Q: What does PBEsol give for a sheet of Ti2SSe3?
A: The calculated E_gap is 0.31 eV.

Task: estimate the PBE result for Ta3WVC5 (space group R3m).
Answer: calculated E_gap 0.00 eV

Measurements on GaP (F-43m) find a band gap of 2.27 eV (zincblende, 300 K).
Q: What does GW (G0W0 from PBE) give for zinc-blende GaP (space group F-43m)?
A: The calculated E_gap is 2.08 eV.

Task: estimate the GW (G0W0 from PBE) result for indium tantalate (InTaO4) (space group P-4m2).
Answer: calculated E_gap 4.11 eV

Task: estimate the PBEsol result for Cu2InGaSe4 (space group I-4) (+3% equibiaxial strain in (001), other strain components zero).
Answer: calculated E_gap 0.00 eV

Measurements on BaSe (Fm-3m) at ambient pressure find a band gap of 3.6 eV.
Q: What does r²SCAN give for B1 barium selenide (at p = 2 GPa)?
A: The calculated E_gap is 2.31 eV.

Q: What does r²SCAN give for MnNiSe2 (space group P-3m1) (remark: doubtful)?
A: The calculated E_gap is 0.00 eV.

Q: What does HSE06 give for HfGeO4 (space group P-4m2) (on the lattice of HfTiO4)?
A: The calculated E_gap is 2.23 eV.

Task: estimate the HSE06@PBE result for InGa2Al2As5 (space group Cm) (-2% biaxial strain in the (001) plane).
Answer: calculated E_gap 1.60 eV

Q: What does r²SCAN give for ordered SnS0.5Te0.5 (space group Pm)?
A: The calculated E_gap is 0.36 eV.

Q: What does HSE06 give for AgCu3OS (space group R3m)?
A: The calculated E_gap is 2.17 eV.

Task: estimate the PBE result for a sheet of ZrTiSn2S8 (+0.75% biaxial strain in its plane).
Answer: calculated E_gap 0.84 eV

Task: estimate the HSEsol result for TiSn2S3Se3 (space group P3m1) (biaxially strained by +2.4% in the (0001) plane) (remark: doubtful: the step to a band edge, which was taken from another method's bands, may not hold here).
Answer: calculated E_gap 0.89 eV

Task: estimate the PBEsol result for ordered Ge0.25Si0.75O2 (space group C2/m) (biaxially strained by +1.6% in the (001) plane).
Answer: calculated E_gap 3.43 eV

Q: What does HSE06@PBE give for Ge8SSe3Te4 (space group C2/m)?
A: The calculated E_gap is 0.39 eV.

Q: What does mBJ give for SnPtS4 (space group P-3m1) (biaxially strained by +2.25% in the (0001) plane)?
A: The calculated E_gap is 0.88 eV.

Experimentally, Mo0.5W0.5Se2 (monolayer, P63/mmc) has an optical gap of 1.65 eV (monolayer, 12 K, photoluminescence).
Q: What does PBE+U+D3(BJ) give for WMoSe4 (space group P-6m2) (on the lattice of WMoS4)?
A: The calculated E_gap is 0.44 eV.

Task: estimate the HSE06@PBE result for Mg3AsH3 (space group Pm-3m) (lattice parameters set to Mg3PH3 values).
Answer: calculated E_gap 3.03 eV

Task: estimate the GW (G0W0 from PBE) result for K2NaAsCl6 (space group Fm-3m).
Answer: calculated E_gap 4.93 eV

Q: What does HSEsol give for ordered ZnS0.5Se0.5 (space group Cm)?
A: The calculated E_gap is 2.55 eV.

Q: What does HSEsol give for an atomically thin sheet of MgP2ZrS6?
A: The calculated E_gap is 0.00 eV.

Q: What does PBE0@PBE give for Sr2LaNbO6 (space group Pmm2)?
A: The calculated E_gap is 4.75 eV.

Task: estimate the PBEsol result for SrPbHf2O6 (space group Pmm2).
Answer: calculated E_gap 3.36 eV

Q: What does PBE+D3(BJ) give for H3GaO3 (space group P21/c) (on the lattice of H3AlO3)?
A: The calculated E_gap is 4.47 eV.